With HSE06@PBE, we obtain for MoSSe [P-6m2] a theoretical E_g of 0.86 eV. Experiment gives MoSSe (P3m1) an optical gap of 1.68 eV (film, 1 layer, photoluminescence).